DFT results

Compound  Symmetry  measured  Functional  Atomic volume [Å^3/atom]
Rb2SnI6  Fm-3m  volume 43.36 Å³/atom (diffraction)  revPBE  52.4
InGaSe2  P3m1  -  PBE+D3(BJ)  26.7
K2Ge2CS  P3m1  -  PET-OMat-S (machine-learned potential)  21.4
Cu3AgIn4S8  C2  -  SevenNet-0+D3(BJ) (machine-learned potential)  21.7
PtFeCo3Ni3  C2/m  -  EAM (force field)  11.2
cuprous oxide (Cu2O)  Pn-3m  volume 12.97 Å³/atom (diffraction)  CHGNet 0.3.0 (machine-learned potential)  13.1
Bi2ScTiO6  R3  -  GGA-PBE  13.3
orthorhombic palladium monogermanide  -  volume 15.75 Å³/atom (diffraction)  r2SCAN+D3(BJ)-ATM  16.0
Ba2CuO3  Immm  -  GGA-PBE  17.6
Pb2SnSiCl12  C2  -  PBE+D3(BJ)  30.3
LiI3O8  P-4  -  r²SCAN  14.8
monoclinic yttrium oxide  -  Y2O3 (Ia-3): volume 14.90 Å³/atom (295 K, diffraction)  GGA-PBEsol  13.5
In6SbAs2P3  P31m  -  WC  28.1
YSn3  Pm-3m  -  PET-MAD-S 1.6 (machine-learned potential)  25.9
CsRbPtCl6  F-43m  -  MACE-MPA-0 (machine-learned potential)  32.6
Mn2CdSi  P4/mmm  -  PET-OMat-S (machine-learned potential)  14.0